Calculated properties

Compound & Symmetry & Functional & Average volume per atom [A^3/atom] & measured \\
\hline
orthorhombic InBeCsF$_4$ & No. 62 & r2SCAN+rVV10 & 17 & - \\
tetragonal tetraiodomethane & No. 121 & r2SCAN+D4 & 38 & - \\
scheelite-type lutetium orthoarsenate & - & HSE06 & 11 & LuAsO4 (I41/amd): volume 12.53 Å³/atom (diffraction) \\
cubic lead hafnium oxide & No. 221 & r2SCAN+rVV10 & 14 & PbHfO3 (Pbam): volume 14.12 Å³/atom (diffraction) \\
tetragonal Co$_2$SrRbO$_4$ & No. 82 & r2SCAN+U & 15 & - \\
orthorhombic Au$_3$Li$_3$GeSb$_2$ & No. 44 & r²SCAN & 20 & - \\
LiCaVO4 & Imma & r²SCAN & 12 & - \\
tetragonal Ce$_2$SbON & No. 119 & r²SCAN & 20 & - \\
PdSb2 & Fm-3m & r²SCAN & 24 & PdSb2 (Pa-3): volume 22.51 Å³/atom (diffraction) \\
RbSb2(PO4)(SO4)2 & P-1 & r²SCAN & 15 & - \\
tetragonal sodium magnesium trifluoride & No. 127 & r²SCAN & 11 & NaMgF3 (Pnma): volume 11.15 Å³/atom (50 K, diffraction) \\
Li2TiSnS4 & Cm & r²SCAN & 23 & - \\
MoOClF & Immm & r2SCAN+rVV10 & 17 & - \\
BaGa2H2 & P-3m1 & r2SCAN+rVV10 & 17 & volume 17.40 Å³/atom (diffraction) \\
cubic WInO$_3$ & No. 221 & PBEsol & 12 & - \\
α-lanthanum carbide & - & r²SCAN & 17 & volume 16.95 Å³/atom (diffraction) \\
tetragonal SnHg$_2$Se$_4$ & No. 111 & HSE06 & 30 & SnHg2Se4 (I-4): volume 27.55 Å³/atom (diffraction) \\
tetragonal Ta$_2$SrO$_2$Cl$_8$ & No. 126 & r2SCAN+rVV10 & 25 & - \\
VMo2Re & F-43m & r²SCAN & 15 & - \\
rhombohedral LuHBr & No. 166 & r2SCAN+rVV10 & 19 & - \\
rhombohedral Ir$_4$Ba$_3$ & No. 166 & r²SCAN & 32 & - \\
monoclinic WPb$_2$O$_5$ & No. 9 & r²SCAN & 15 & - \\
NaLuPd6B2 & Fm-3m & r²SCAN & 15 & - \\
orthorhombic Al$_{10}$Au$_3$Pt$_2$ & No. 71 & r²SCAN & 18 & - \\
BaAg2Sb2 & I4/mmm & r2SCAN+rVV10 & 27 & - \\
rock-salt CdTe & Fm-3m & rev-vdW-DF2 & 28 & CdTe (F-43m): volume 34.01 Å³/atom (diffraction) \\
hexagonal AuNa$_2$Sb & No. 194 & r2SCAN+rVV10 & 24 & AuNa2Sb (Cmcm): volume 25.62 Å³/atom (diffraction) \\
cubic AlRbH$_4$ & No. 216 & r²SCAN & 22 & - \\
YTeBr & Pmmn & r2SCAN+rVV10 & 35 & - \\
Sr4Cu3Ga & P-6m2 & PBEsol & 31 & - \\
tetragonal TcReTi & No. 123 & r²SCAN & 15 & - \\
orthorhombic diboron trioxide & No. 43 & r²SCAN & 11 & B2O3 (P3121): volume 9.05 Å³/atom (diffraction) \\